formula & symmetry & theory & result & measured \\
\hline
CoPtNi3Al3 & Pm & DFT (PBEsol) & calculated band gap 0.0 eV & - \\
InAs & - & DFT (PBEsol) & volume 29 Å³/atom & volume = 27.79 Å³/atom (diffraction) \\